Simulation summary

Crystal & Symmetry & System & Theory & Volume [Å³/atom] & measured \\
\hline
Ru2Co & Fmmm & - & optB86b-vdW & 13.1 & - \\
ScTaO4 & Cmc21 & +1.2% axial strain in the [100] direction & PBE & 13.1 & - \\
GeSc2TeS3 & Imm2 & biaxial ε_∥ = +2.4%, (001) plane & LDA & 22.0 & - \\
CaCl2 & Fm-3m & - & PBEsol & 24.2 & CaCl2 (Pnnm): volume 28.09 Å³/atom (diffraction) \\